MS2 predicts that Nb2Co3Ag [R-3m] has a magnetization M of 0.82 Bohr magnetons per atom. GW (G0W0 from PBE) predicts that ordered Ge0.125Si0.875 [P-43m, cubic] ((001) biaxial strain, ε = -1.2%) has a theoretical band gap E_g of 0.78 eV. PBE+D3(BJ) predicts that B1 zinc oxide ((001) biaxial strain, ε = +0.8%) has a mean atomic volume of 10.1 Å^3/atom. Experimentally, unstrained ZnO (P63mc) has a volume of 11.90 Å³/atom (298 K, diffraction). PBEsol gives Ca4PSbO [I4mm, tetragonal] a mean atomic volume of 23.2 Å^3/atom. rSCAN gives HfSi4C5 [P3m1, trigonal] a theoretical band gap E_g of 1.42 eV. PET-MAD-S 1.6 (machine-learned potential) gives ordered Mg0.375Zn0.625Te [Pm, monoclinic] an elastic-constant Debye temperature T_D of 207.7 K. PBE gives Hg2AsBr [P3m1, trigonal] a heat of formation of -0.06 eV/atom. PBE predicts that NiNbSi [Pnma, orthorhombic] has a magnetization M of 0.00 Bohr magnetons per atom. LDA predicts that CuYS2 [I-42d] has a theoretical smallest valence-to-conduction band gap at the same k-point of 1.561 eV. SevenNet-0 (machine-learned potential) gives ordered Hf0.5Zr0.5N [P-6m2, hexagonal] a bulk modulus K of 257 GPa. PBEsol gives TiGe3O8 [Immm, orthorhombic] (remark: doubtful) an average electron effective mass of 1.13 m₀. HSE06 predicts that MnNaH3 [Pm-3m, cubic] ((111) biaxial strain, ε = +0.75%) (remark: not the ground state; doubtful: it includes the strain energy of another functional's geometry) has a strain energy per atom of -2.858 meV/atom. PBEsol predicts that a sheet of HfSTe (remark: doubtful) has an electron work function of 4.68 eV. MACE-MPA-0 (machine-learned potential) predicts that ordered Ge0.75Si1.25C [Pm, monoclinic] (remark: doubtful: it relaxed to a cell whose proportions differ from the given one's by over 8%) has a mean atomic volume of 13.8 Å^3/atom. r2SCAN gives TiSnPb2O6 [Pmm2, orthorhombic] a theoretical band gap E_g of 2.39 eV. r2SCAN gives SnLiKN2 [P-4m2, tetragonal] (+1% biaxial (100) strain at constant perpendicular cell length) a m_h* (harmonic average over directions) of 1.776 m₀, a strain energy per atom of 1.125 meV/atom and an average in-plane stress (σ_xx + σ_yy)/2 (tensile > 0) of 1.380 GPa. TPSS predicts that body-centered cubic molybdenum (under an applied pressure of 20 GPa) has a mean atomic volume of 14.7 Å^3/atom. In experiments on Mo (Im-3m) at ambient pressure, the volume is 15.57 Å³/atom (diffraction). HSE06 predicts that In2PI [P-6m2, hexagonal] has a theoretical band gap E_g of 1.26 eV. HSEsol gives ottemannite tin sesquisulfide [Pnma, orthorhombic] ((010) biaxial strain, ε = +3%) a theoretical smallest valence-to-conduction band gap at the same k-point of 1.444 eV. rev-vdW-DF2 predicts that GeBiSbTe4 [R3m, rhombohedral] has a heat of formation of -0.02 eV/atom. PBE0@PBE predicts that B1 potassium chloride has a theoretical smallest valence-to-conduction band gap at the same k-point of 7.250 eV. Experiment gives it a band gap of 8.7 eV (single crystal, direct). PET-MAD-S 1.6 (machine-learned potential) predicts that In2B5AlN8 [P3m1, trigonal] has an elastic stiffness coefficient c44 of 79.95 GPa. PBEsol gives CuIn3 [P4/mmm] (on the lattice of AgIn3) a Fermi-surface average of v_F of 9.002 10⁵ m/s. PBEsol gives Sc2ZnGeO6 [P-6m2, hexagonal] a m_h* (harmonic average over directions) of 0.888 m₀.